First-principles data

Ta2GaC MAX phase (P63/mmc) (+1.2% biaxial strain in the (0001) plane) was studied in DFT (r2SCAN) (remark: without LO-TO splitting), where its top zone-centre optical mode equals 655 1/cm.

Li2TlCl3 (Immm) was studied in PET-MAD-S 1.6 (machine-learned potential) (remark: without LO-TO splitting), where its top zone-centre optical mode equals 345 1/cm.

Within rVV10, BiBr3 (C2/m) (+1% biaxial strain in the (001) plane, other dimensions held) (remark: without LO-TO splitting) is found to have a top zone-centre optical mode of 156 1/cm.

monoclinic Tl2BaSn2Te4 (C2/m, no. 12) was studied in hybrid DFT (HSE06) (remark: without LO-TO splitting), where its top zone-centre optical mode equals 151 1/cm.

CV2 (P-3m1) (-2.4% uniaxial strain along [11-20]) was studied in PET-MAD-S 1.6 (machine-learned potential) (remark: without LO-TO splitting), where its top zone-centre optical mode equals 718 1/cm.

Within MACE-MPA-0 (machine-learned potential), tetragonal zircon bismuth orthovanadate (I4_1/amd, no. 141) (under uniaxial strain of +0.8% in the [100] direction) (remark: without LO-TO splitting) is found to have a top zone-centre optical mode of 861 1/cm. In the lab, unstrained BiVO4 (I41/amd) shows a highest zone-centre phonon of 858 cm⁻¹ (Raman).

RbLiHgF6 (P312) was studied in hybrid DFT (HSE06) (remark: without LO-TO splitting), where its top zone-centre optical mode equals 467 1/cm.

Within DFT (r2SCAN), VCu7 (Fm-3m) (remark: without LO-TO splitting) is found to have a top zone-centre optical mode of 288 1/cm.

Within DFT (r2SCAN), tetragonal PtHg2Zn3 (P4/mmm, no. 123) (remark: without LO-TO splitting) is found to have a top zone-centre optical mode of 166 1/cm.

Within DFT (PBEsol), trigonal ordered Cd0.5Hg0.5Se (P3m1, no. 156) (remark: without LO-TO splitting) is found to have a top zone-centre optical mode of 185 1/cm.

Within PET-MAD-S 1.6 (machine-learned potential), orthorhombic BaLaAuS2Se (Cmcm, no. 63) (remark: without LO-TO splitting) is found to have a top zone-centre optical mode of 254 1/cm.

Within DFT (r2SCAN), cubic Sn3InO (Pm-3m, no. 221) (biaxially strained by +2% in the (001) plane, cell otherwise fixed) (remark: without LO-TO splitting) is found to have a top zone-centre optical mode of 70 1/cm.

rhombohedral GaAlB3N5 (R3m, no. 160) (pressurized to 5 GPa) was studied in hybrid DFT (HSE06) (remark: without LO-TO splitting), where its top zone-centre optical mode equals 1276 1/cm.

monoclinic ordered Mg0.25Cd0.5Zn0.25Se (Pm, no. 6) (pressurized to 1 GPa) was studied in DFT (r2SCAN) (remark: without LO-TO splitting), where its top zone-centre optical mode equals 286 1/cm.

monoclinic Ir5RhSi4 (C2/m, no. 12) was studied in hybrid DFT (HSE06) (remark: without LO-TO splitting), where its top zone-centre optical mode equals 474 1/cm.

Within DFT (PBEsol), rhombohedral AlBN2 (R3m, no. 160) (pressurized to 6 GPa) (remark: without LO-TO splitting) is found to have a top zone-centre optical mode of 1044 1/cm.

monoclinic ordered AlSe0.75S0.25 (Cm, no. 8) was studied in r2SCAN+D3(BJ) (remark: without LO-TO splitting), where its top zone-centre optical mode equals 474 1/cm.

Within hybrid DFT (HSE06), SnGe4C (I-4m2) (at 3 GPa) (remark: without LO-TO splitting) is found to have a top zone-centre optical mode of 533 1/cm.

Within PET-OMAD-S (machine-learned potential), BaCaCd2Ag2 (P-3m1) (remark: without LO-TO splitting) is found to have a top zone-centre optical mode of 168 1/cm.

Within DFT (PBEsol), rhombohedral TaW2B6 (R-3m, no. 166) (-1.5% strain along [11-20], no Poisson relaxation) (remark: without LO-TO splitting) is found to have a top zone-centre optical mode of 930 1/cm.

Within HISS, tetragonal Ti3Mo2Pt (P4/mmm, no. 123) (pressurized to 6 GPa) (remark: without LO-TO splitting) is found to have a top zone-centre optical mode of 324 1/cm.

tetragonal Pd3Zn (I4/mmm, no. 139) was studied in DFT (PBEsol) (remark: without LO-TO splitting), where its top zone-centre optical mode equals 225 1/cm.

Within HSE12s, orthorhombic TaPt (Cmcm, no. 63) (remark: without LO-TO splitting) is found to have a top zone-centre optical mode of 192 1/cm.

Within DFT (r2SCAN), cubic BaFeO3 (Pm-3m, no. 221) (biaxially strained by -2.25% in the (001) plane, cell otherwise fixed) (remark: without LO-TO splitting) is found to have a top zone-centre optical mode of 499 1/cm.

trigonal ordered Ge0.5Sn2.5C (P3m1, no. 156) was studied in MACE-MPA-0 (machine-learned potential) (remark: without LO-TO splitting), where its top zone-centre optical mode equals 538 1/cm.

Within DFT (PBEsol), powellite (calcium molybdenum oxide) (+3% (110) biaxial strain) (remark: without LO-TO splitting) is found to have a top zone-centre optical mode of 876 1/cm. Experiment gives unstrained CaMoO4 (scheelite, I41/a) a highest zone-centre phonon of 880 cm⁻¹ (powder, Raman).

Within hybrid DFT (HSE06), tetragonal MgRuGa (I4mm, no. 107) (remark: without LO-TO splitting) is found to have a top zone-centre optical mode of 325 1/cm.

Within SevenNet-l3i5 (machine-learned potential), trigonal ordered CaAuP0.5Sb0.5 (P3m1, no. 156) (remark: without LO-TO splitting) is found to have a top zone-centre optical mode of 181 1/cm.

Within r2SCAN+rVV10, monoclinic TaF2Cl2 (P2/c, no. 13) (pressurized to 4.5 GPa) (remark: without LO-TO splitting) is found to have a top zone-centre optical mode of 524 1/cm.

Within DFT (r2SCAN), orthorhombic lead metastannate (Pnma, no. 62) (remark: without LO-TO splitting) is found to have a top zone-centre optical mode of 739 1/cm.

Within DFT (PBEsol), tetragonal Hf2NbCN2 (I4mm, no. 107) (remark: without LO-TO splitting) is found to have a top zone-centre optical mode of 606 1/cm.

Within DFT (r2SCAN), rhombohedral ordered In0.5Ga1.5NAs (R3m, no. 160) (remark: without LO-TO splitting) is found to have a top zone-centre optical mode of 573 1/cm.